1. AuHfZr₂ (P4/mmm, tetragonal): r²SCAN worst-axis ρ0λ 25.1 ×10⁻¹⁶ Ω m²
2. AsSc₄Se₂Sn (P2/m, monoclinic): r²SCAN density of states at the Fermi energy 0.30 per eV per atom
3. Cu₂Si (P-62m, hexagonal): r²SCAN bulk modulus B0 151 GPa
4. Cu3RhF8 (C222): HSE06 largest absolute integrated magnetization in any Cu atomic sphere 0.82 Bohr magnetons
5. As₃Co₆MgP (Amm2, orthorhombic): r²SCAN density of states at the Fermi energy 0.34 per eV per atom
6. LaHfNbO6 (P-31c): r²SCAN bulk modulus B0 142 GPa
7. B₂MoTa₂ (P4/mbm, tetragonal): r²SCAN absorptive part of the interband relative permittivity at 3 eV 21, absorptive part of the interband relative permittivity at 5 eV 14
8. PbY2I2 (R-3m): r2SCAN+rVV10 shifted to the HSE06 gap long-wavelength index of refraction 3.42, electronic dielectric constant 11.7, n(589 nm) 2.39, long-wavelength refractive-index anisotropy 0.767, birefringence at 589 nm 1.852, energy at which direct absorption first reaches 1 per micrometre 0.99 eV
9. CuLa₂S₅Ti (Cmc2₁, orthorhombic): r²SCAN a-axis hole mass mh,a 1.5 m₀, mh* (∥ c) 11 m₀
10. AgCoO₄Pd (Imma, orthorhombic): r2SCAN+U rigidity modulus 47.3 GPa, E 130 GPa, Poisson ratio 0.38, mass density 7.12 g/cm^3, inverse volume compressibility 173 GPa, universal elastic anisotropy (AU) 0.47
11. Bi2ScAlO6 (P21/c): r²SCAN ΔE_hull 65 meV atom⁻¹, cohesive energy 5.30 eV per atom, mass density 8.16 g/cm^3, E_form (SOC) -2.279 eV per atom
12. C₂H₂BNF₄ (P2₁, monoclinic): r2SCAN+rVV10 V/N 10.6 Å^3/atom [observed: volume 11.65 Å³/atom (173 K, diffraction)]
13. As₂Ni₆Sb₄Sr₃ (Immm, orthorhombic): r²SCAN absorptive part of the interband relative permittivity at 0.5 eV 42, absorptive part of the interband relative permittivity at 0.75 eV 24, absorptive part of the interband relative permittivity at 1 eV 21, absorptive part of the interband relative permittivity at 1.25 eV 22, absorptive part of the interband relative permittivity at 1.5 eV 17, absorptive part of the interband relative permittivity at 2 eV 11
14. YAuSi (P63/mmc): r²SCAN electronic density of states N(EF) with SO coupling 0.44 per eV per atom
15. FeZn₁₁Zr (C2/m, monoclinic): r²SCAN V/N 14.4 Å^3/atom
16. InSn₃ (P-6m2, hexagonal): r²SCAN mean Bader charge on indium atoms 0.07 e, mean Bader charge on tin atoms -0.02 e
17. silver hexachloroplatinate (Ag₂PtCl₆) (R-3, rhombohedral): r2SCAN + SOC spin splitting ΔEVB 0.00 meV, valence-band spin-splitting coefficient α 0.00 eV Å, spin splitting ΔCB 0.00 meV, k-linear conduction-band spin-splitting coefficient 0.00 eV Å
18. P₄Rh₇Sc₃ (C2/m, monoclinic): r²SCAN second-order elastic constant C44 83.4 GPa, second-order elastic constant C55 83.8 GPa, second-order elastic constant C66 105 GPa, second-order elastic constant C15 -10.5 GPa, second-order elastic constant C25 7.9 GPa, second-order elastic constant C35 14.5 GPa
19. ordered CdSn₀.₅Ge₀.₅As₂ (I-4, tetragonal): HSE06 + SOC largest eigenvalue of the hole effective mass tensor 0.41 m₀, hole DOS effective mass 0.28 m₀, 300 K effective density of valence-band states NV 3.8e+18 per cm³
20. Ag₅F₁₂Tl₂ (P-1, triclinic): r²SCAN net magnetization 0.00 μB/atom
21. Co₃Ni (C2/m, monoclinic): r²SCAN net magnetization 1.69 T, spin polarisation at the Fermi level -75 %
22. HNiSiTh (P3m1, trigonal): r²SCAN mean Bader charge on thorium atoms 1.91 e, mean Bader charge on nickel atoms -0.58 e, mean Bader charge on silicon atoms -0.85 e, mean Bader charge on hydrogen atoms -0.48 e
23. Pd₄Si₂Sr₃ (C2/m, monoclinic): r²SCAN R at λ = 450 nm 45 %, R at λ = 550 nm 52 %, R at λ = 633 nm 61 %, R at λ = 650 nm 63 %
24. GeO2 (I4/m): r²SCAN mean Bader charge on germanium atoms 2.55 e, mean Bader charge on oxygen atoms -1.28 e